DFT results

When trigonal CoPt2Ni (space group P3m1) is calculated with EAM (force field), the B_0 is 217 GPa.

We ran DFT (PBE) on cubic NbN (space group Fm-3m) and found that its B_0 is 307 GPa. Experiment gives NbN (Fm-3m) a bulk modulus of 348 GPa.

When cubic HfCoSi (space group F-43m) is calculated with MACE-MPA-0 (machine-learned potential), the B_0 is 185 GPa.

When orthorhombic MgFeF4 (space group Cmmm) is calculated with PET-OMat-S (machine-learned potential), the B_0 is 93 GPa.

When L12 Fe3Pt (space group Pm-3m) is calculated with DFT (LDA) (remark: doubtful: the run may have ended in a false, metastable or unconverged electronic or spin state), the B_0 is 34 GPa.

We ran DFT (PBE) on trigonal Y2InN3 (space group P-3m1) and found that its B_0 is 157 GPa.

When cubic CdF2 (at the lattice parameters of CaF2) is calculated with SevenNet-0 (machine-learned potential), the B_0 is 83 GPa. In experiments on unstrained CdF2 (fluorite, Fm-3m), the bulk modulus is 105.4 GPa (295 K, adiabatic, ultrasonic pulse).

We ran rev-vdW-DF2 on hexagonal ordered W0.5Mo0.5Te2 (space group P-6m2) and found that its B_0 is 40 GPa.

We ran EAM (force field) on cubic TiWCo4 (space group F-43m) and found that its B_0 is 194 GPa.

We ran DFT (LDA) on B2 NiAl (space group Pm-3m) and found that its B_0 is 190 GPa. In the lab, it shows a bulk modulus of 158 GPa.

We ran PET-MAD-S 1.6 (machine-learned potential) on rhombohedral Au4Cd (space group R-3m) and found that its B_0 is 109 GPa.

We ran EAM (force field) on trigonal Ni2CuAl2 (space group P3m1) and found that its B_0 is 100 GPa.

When cubic HfVMnOs (space group F-43m) is calculated with SevenNet-0 (machine-learned potential), the B_0 is 170 GPa.

We ran PET-OMAD-S+D3(BJ) (machine-learned potential) on trigonal WSSe (space group P-3m1) and found that its B_0 is 80 GPa.

When tetragonal ordered SrZr0.5Ti0.5O3 (space group P4/mbm) is calculated with rigid-ion Morse (force field), the B_0 is 164 GPa.

We ran rigid-ion Morse (force field) on cubic ordered Ge0.5Sn0.5O2 (space group F-43m) and found that its B_0 is 93 GPa.

We ran PET-MAD-S 1.6 (machine-learned potential) on tetragonal Na2ClF (space group P4/mmm) and found that its B_0 is 34 GPa.

When cubic LaB6 (space group Pm-3m) is calculated with DFT (LDA), the B_0 is 190 GPa. Experiment gives LaB6 (Pm-3m) a bulk modulus of 173 GPa (CaB6 type).

When vacancy-ordered double perovskite Cs2WCl6 (space group Fm-3m) is calculated with SevenNet-l3i5 (machine-learned potential), the B_0 is 10 GPa.

We ran DFT (PBEsol) on Au2Pb (space group Fd-3m) and found that its B_0 is 106 GPa.

We ran DFT (PBEsol) on orthorhombic LaAlO3 (space group Imma) and found that its B_0 is 196 GPa. In the lab, LaAlO3 (R-3c) shows a bulk modulus of 195.8 GPa (average of Carpenter et al.'s measured elastic constants).

We ran Tersoff (force field) on orthorhombic ordered Si0.5Ge0.5 (space group Imm2) and found that its B_0 is 86 GPa.

We ran MACE-MPA-0 (machine-learned potential) on orthorhombic Fe4Co3Pd (space group Cmmm) and found that its B_0 is 193 GPa.

When cubic CaV2O6 (space group Fm-3m) (at the lattice parameters of CaTa2O6) is calculated with SevenNet-0 (machine-learned potential), the B_0 is 96 GPa. Experimentally, CaV2O6 (C2/m) has a bulk modulus of 49.1 GPa (powder, high-pressure synchrotron X-ray diffraction).